| formula | symmetry | case | measured | method | remark | IP [eV] |
|---|---|---|---|---|---|---|
| wurtzite aluminium phosphide | P63mc, no. 186 | (10-10) surface, 10.0 Å thick | - | HSE06@PBE | - | 6.1 |
| Al2PAs | R3m | (11-20) surface, 4.0 Å film | - | HSEsol | - | 6.4 |
| CdBaSbF | P4/nmm, no. 129 | (1 0 0) surface, 9.3 Å thick | - | r2SCAN+D3(BJ) | - | 3.3 |
| beta-tin(IV) nitride | - | (0001) surface, 6.9 Å thick | Sn3N4 (Fd-3m): ionisation energy = 5.9 eV (film) | DFT (PBEsol) | doubtful: the cells may differ in a second way, such as a distortion that only some of them made, so their differences needn't come from the stated change | 5.3 |
| HfZrO4 | I41/a | (110) surface, 5.4 Å film | - | DFT (PBEsol) | - | 5.3 |
| TaPO5 | P4/nmm | (100) surface, 9.7 Å film | - | vdW-DF-cx | - | 7.5 |
| 2H-WTe2 | P63/mmc | sheet, 3 layers | - | r2SCAN meta-GGA | - | 4.7 |
| PdCs2C2 | P-3m1, no. 164 | (11-20) surface, 8.6 Å thick | - | DFT (PBE) | - | 2.4 |